Calculated properties

| Compound | Symmetry | System | Method | Remark | Result | experiment |
|---|---|---|---|---|---|---|
| BaAlAu2Ga | No. 119 | - | DFT-LDA | - | theoretical band gap 0.00 eV | - |
| KGaF3 | No. 2 | - | r2SCAN meta-GGA | - | static permittivity 5.6 | - |
| LiLa2RuO6 | No. 12 | - | DFT (PBEsol) | not the ground state | volume 11.8 Å³ per atom | LiLa2RuO6 (P21/c): volume = 12.20 Å³/atom (diffraction) |
| In2AlGaSe4 | No. 1 | - | HSE06 hybrid DFT | doubtful: it includes the strain energy of another functional's geometry | energy of mixing from InAlSe2 and InGaSe2 in the Cc structure 1.615 meV/atom | - |
| diniobium carbide | No. 164 | under uniaxial strain of -3.6% in the [0001] direction | optB88-vdW | - | density of states within about 0.2 eV of the Fermi level 0.549 states/eV per atom; mean Fermi velocity 3.203 10⁵ m/s; energy relative to the unstrained cell 21.46 meV/atom; uniaxial stress, positive in tension -13.25 GPa | - |
| SnPb2CGe2 | I-4m2 | - | HSE06 hybrid DFT | - | density of states within about 0.2 eV of the Fermi level 0.175 states/eV per atom | - |
| SnSi3CGe3 | No. 156 | - | DFT (PBEsol) | - | density of states within about 0.2 eV of the Fermi level 0.067 states/eV per atom; shear modulus (Hill average) 57.30 GPa; Young's modulus (Hill average) 141.2 GPa; elastic constant C11 171.3 GPa; elastic constant C12 53.16 GPa; elastic constant C13 32.57 GPa | - |
| SrAcInO4 | No. 107 | - | HSE06+BSE | - | refractive index at 589 nm with excitons 2.152 | - |
| Ga7NAs6 | No. 119 | - | r2SCAN meta-GGA | - | volume 20.8 Å³ per atom | - |
| ordered Rb0.5Li0.5Cl | No. 63 | - | HSE06 hybrid DFT | - | theoretical smallest direct gap 6.517 eV | - |
| Y3Au3Ag3Al2Ga | Imm2 | - | TM | doubtful: it includes the strain energy of another functional's geometry | energy of formation -0.48 eV per atom | - |
| PtSnTe3S | No. 156 | under uniaxial strain of +1% in the [11-20] direction | r2SCAN+rVV10 | - | density of states within about 0.2 eV of the Fermi level 0.347 states/eV per atom; energy relative to the unstrained cell 0.370 meV/atom; uniaxial stress, positive in tension 0.546 GPa | - |